Calculated properties

formula & space group & case & functional & remark & result & measured \\
\hline
Ta$_{2}$Ni$_{3}$ & P4/nmm & (110) surface, d$_{slab}$ = 4.4 Å & r2SCAN+rVV10 & - & surface formation energy 2.61 J m⁻² & - \\
Ir5InGa4 & P4/mmm & (110) surface, 6.3 Å film & SevenNet-l3i5 (machine-learned potential) & - & surface formation energy 1.39 J m⁻² & - \\
TiTa$_{2}$NbC$_{4}$ & P4/mmm & neutral $\mathrm{Ti_{Ta}}$, 32-site supercell & r²SCAN & - & mean radial displacement of the defect's first coordination shell (positive outward) -0.010 Å; largest atomic shift in the host crystal 0.024 Å & - \\
Y$_{2}$TaNbSi$_{2}$ & P$\bar{4}$m2 & neutral $\mathrm{Y_{i}}$, 24-atom supercell, elemental reference states & HSE & doubtful: it includes the strain energy of another functional's geometry & formation enthalpy 3.82 eV & - \\
Ti5In2Bi & Fmmm & - & PET-OMAD-S (machine-learned potential) & - & V/N 18.2 Å3/atom & - \\
HfZr$_{2}$Ni$_{4}$Ge$_{2}$Si$_{2}$ & Immm & - & PET-OMat-S (machine-learned potential) & - & V/N 14.7 Å3/atom & - \\
La$_{2}$NiS & Cmcm & (001) surface, d$_{slab}$ = 6.2 Å & HISS & - & work function φ 2.78 eV & - \\
Ti2TaMo6 & C2/m & - & MACE-MPA-0 (machine-learned potential) & - & formation energy -0.09 eV per atom & - \\
Rb$_{2}$PuCl$_{6}$ & P$\bar{3}$m1 & (10$\bar{1}$0) surface, d$_{slab}$ = 12.5 Å & GGA-PBEsol & - & ionization potential (IP) 5.17 eV & - \\
Pd$_{2}$AgCuIn & R3m & - & HSE & - & electronic DOS in a window of about ±0.4 eV centered on the Fermi energy 0.311 states/eV per atom & - \\
BaMnFeP2 & I-4m2 & - & MACE-MPA-0 (machine-learned potential) & without LO-TO splitting & highest Γ-point phonon frequency 334 1/cm & - \\
FeCoPt & P-6m2 & (11-20) surface, 4.1 Å film & r²SCAN & - & electronic DOS in a window of about ±0.2 eV centered on the Fermi energy 0.779 states/eV per atom; spin polarisation near the Fermi level -63.30 %; highest spin magnetic moment among all atomic sites 3.203 μ_B & - \\
Mo$_{3}$Cr$_{2}$N$_{5}$ & P$\bar{6}$m2 & neutral $\mathrm{v_{N}}$ (next to 6 Cr), 40-site supercell & HSE & - & electronic DOS in a window of about ±0.4 eV centered on the Fermi energy 0.449 states/eV per atom & - \\
CaNi$_{2}$Ga$_{2}$ & P4/nmm & - & HSE & doubtful: it includes the strain energy of another functional's geometry & formation energy -0.44 eV per atom & - \\
MgY$_{2}$SiO$_{6}$ & R$\bar{3}$ & neutral $\mathrm{v_{Mg}}$, 40-site supercell & TASK & - & total magnetic moment per cell 2 μ_B; highest spin magnetic moment among all atomic sites 0.214 μ_B & - \\
Pt$_{5}$S$_{3}$Se$_{5}$Te$_{2}$ & P3m1 & - & rVV10 & - & B$_{0}$ 50 GPa & - \\
ordered In$_{0.75}$Al$_{0.25}$As & P$\bar{4}$m2 & $\mathrm{Zn_{In}}$ (site 1 of 2), 1-in-12 replacement & DFT-LDA & - & computed HOMO-LUMO gap 0.000 eV & - \\
Zr$_{8}$C$_{4}$O$_{3}$ & C2/m & neutral $\mathrm{H_{i}}$, 30-site supercell & r²SCAN & - & electronic DOS in a window of about ±0.4 eV centered on the Fermi energy 0.337 states/eV per atom & - \\
TaMoRh$_{3}$Co$_{3}$ & P$\bar{6}$m2 & neutral $\mathrm{Co_{Rh}}$, 24-site supercell & HSE12 & doubtful & total magnetic moment per cell 16.76 μ_B & - \\
Ru$_{2}$Co$_{2}$NiSi$_{10}$ & C2/m & (100) surface, d$_{slab}$ = 9.1 Å & GGA-PBEsol & - & surface formation energy 2.09 J m⁻² & - \\
Cu$_{2}$HfS$_{3}$ & C2/m & - & r²SCAN & - & a-axis length 18.26 Å; unit-cell edge length b 3.718 Å; lattice parameter c 6.573 Å; density 6.010 g/cc; mean NN distance 2.288 Å; conventional unit cell angle β 95.62 ° & - \\
Sc$_{5}$Co$_{4}$Cu & P4/mmm & (110) surface, d$_{slab}$ = 8.7 Å & DFT-LDA & - & work function φ 3.99 eV & - \\
Ru$_{2}$Ni$_{3}$AlSi$_{4}$ & Cmmm & - & revTPSS & doubtful: it includes the strain energy of another functional's geometry & E$_{mix}$ (ref. Ru$_{2}$Ni$_{3}$Al$_{5}$ and Ru$_{2}$Ni$_{3}$Si$_{5}$, both Cmmm) -51.02 meV/atom & - \\
Co$_{2}$P$_{2}$O$_{7}$ & P2$_{1}$/c & - & HSE & not the ground state & a-axis length 4.505 Å; unit-cell edge length b 9.843 Å; lattice parameter c 5.453 Å & a = 8.924, b = 8.366, c = 9.016 Å (monoclinic alpha, P21/c setting, powder X-ray diffraction, on the paper's own axes) \\